Simulation summary

According to r²SCAN+rVV10, trigonal ordered Rb0.5Li0.5MnP (No. 164) has a V/N of 20.3 Å³/atom.

At the r²SCAN+rVV10 level, tetragonal Ga2Mn4SnTi (No. 139) shows a formation energy per atom of -0.19 eV/atom.

According to PBE, PdCl2 (P6/m) has a volumetric mass density of 2.64 g/cm³, a signed distance to the hull of all other phases (positive above) of 17 meV/atom and a cohesive energy per atom of 2.71 eV/atom. Experiment gives PdCl2 (orthorhombic, Pnnm) a density of 4 g/cm³ (291 K). Experiment gives PdCl2 (phase not stated) a cohesive energy of 2.83 eV per atom (heats of formation).

At the r²SCAN+rVV10 level, orthorhombic ClF2OPa (No. 62) shows a V/N of 16.0 Å³/atom.

According to r²SCAN, CuFeSe2 (Fmm2) has a maximum altermagnetic splitting ΔE_max of 0.32 eV, an avg. altermagnetic splitting ΔE_avg of 0.066 eV and an energy gain of the most stable altermagnetic configuration over the lowest non-altermagnetic one of 23.3 meV per magnetic atom.

At the r²SCAN level, D03-ordered BeFe3 shows a magnetic moment per atom of 1.91 μB/atom.

At the r²SCANh level, In2HfWO8 (P1) shows a V/N of 11.8 Å³/atom.

According to r²SCAN+U, Sr2FeRuO6 (R-3) has a V/N of 12.1 Å³/atom.

At the r²SCAN+rVV10 level, monoclinic Ca2GaPd2 (No. 15) shows a magnetic moment per atom of 0.00 μB/atom.

At the r²SCAN+rVV10 level, orthorhombic BaMgS4Si (No. 23) shows a volumetric mass density of 2.96 g/cm³, a signed distance to the hull of all other phases (positive above) of 42 meV/atom and a cohesive energy per atom of 4.61 eV/atom.

According to DD-r²SCANH with spin-orbit coupling, tetragonal As2Ba2Ca2O (No. 139) has a calculated energy gap of 1.27 eV.

At the HSE06 level, ilmenite nickel titanium trioxide (No. 148) shows a calculated energy gap of 4.23 eV.

According to G0W0 from r²SCAN, rhombohedral Ag2Br6Ge (No. 148) has a lowest direct r2SCAN+G0W0 bandgap of 2.08 eV and a minimum direct gap minus fundamental gap from G0W0 on top of r2SCAN of 0.11 eV.

According to HSE06, monoclinic BiCsLu2O6 (No. 12) has a calculated energy gap of 3.29 eV.

According to r²SCAN, Cs2CuBeF6 (P21/m) has a formation energy per atom of -2.86 eV/atom.

At the r²SCAN+rVV10 level, hexagonal barium monosulfide (BaS) (No. 194) shows a V/N of 32.1 Å³/atom. When BaS (Fm-3m) is measured, the volume is 32.58 Å³/atom (diffraction).

At the HSE06 level, double perovskite Ba2MgMoO6 shows a magnetic moment per atom of 0.00 μB/atom.

According to r²SCAN+U+rVV10, triclinic Br7TeV3 (No. 1) has a maximum magnetic moment on an individual atom of 2.03 μ_B, a magnetization of 0.23 T and an energy by which FM order is favored over the best competing order of 2 meV per magnetic atom.

At the r²SCAN level, CrS (F-43m) (remark: the magnetic order is undecided) shows a maximum magnetic moment on an individual atom of 3.33 μ_B, a magnetization of 0.00 T, an unsigned degree of spin polarisation at EF of 0.0 % and an energy by which FM order is favored over the best competing order of 0.0 meV per magnetic atom. Experiment gives CrS (monoclinic, C2/c) an ordered moment of 3.4 μB (for Cr, neutron diffraction).

At the r²SCAN+U level, orthorhombic BMg2NiO5 (No. 55) shows a formation energy per atom of -2.43 eV/atom.

At the HSE06 level, tetragonal LuNaTe2 (No. 141) shows a calculated lowest direct bandgap of 1.79 eV.

At the r²SCAN+rVV10 level, tetragonal I5KSn2 (No. 140) shows a V/N of 37.7 Å³/atom.

At the r²SCAN level, Mn2RuPd9 (Cmmm) shows a calculated energy gap of 0.00 eV.

At the r²SCAN+U level, monoclinic CoKMn2O6 (No. 8) shows a V/N of 13.4 Å³/atom.

At the r²SCAN+U level, MgFe2O3 (C2) shows a V/N of 10.0 Å³/atom.

According to r²SCAN+rVV10, moctezumite (O8PbTe2U) has a shear modulus of elasticity of 30 GPa and an E of 73 GPa.

At the r²SCAN level, Pt2SnSi (P21/m) shows a formation energy per atom of -0.60 eV/atom.

According to r²SCAN+rVV10, monoclinic Br3ReSe (No. 12) has a magnetic moment per atom of 0.00 μB/atom.

According to PBE, triclinic Ag2S5Te2 (No. 1) (without spin polarization) has a formation energy per atom of 0.04 eV/atom.

At the r²SCAN+rVV10 level, KAgO2 (Cmcm) shows a V/N of 17.9 Å³/atom.

At the r²SCANh level, monoclinic FeH2O4Sc (No. 9) shows an Eg (r2SCANh) of 3.49 eV.

At the r²SCAN level, RhSn2 (Cmce) shows a volumetric mass density of 9.19 g/cm³, a signed distance to the hull of all other phases (positive above) of -34 meV/atom, a cohesive energy per atom of 4.39 eV/atom and a N(EF) of 0.29 per eV per atom. Experiment gives RhSn2 (CoGe2 type) a density of 9.39 g/cm³ (low-temperature form).